intermetallic Nb₇Co (Im3̄m) | DFT (r2SCAN) | volume per atom: 17.1 Å³ per atom
lutetium copper nitride LuCu₆N₈ (Fm3̄m) | SevenNet-l3i5 (machine-learned potential) | volume per atom: 13.5 Å³ per atom
AgGaO2 (Pna21), +0.5% biaxial strain in the (100) plane | DFT (PBEsol) | volume per atom: 13.4 Å³ per atom; vs experiment: unstrained AgGaO2 (Pna21): volume 13.59 Å³/atom (293 K, diffraction)
zirconium cobalt nickel silicide Zr₂Co₃NiSi₄ (P4̄m2) | PET-OMat-S (machine-learned potential) | volume per atom: 13.6 Å³ per atom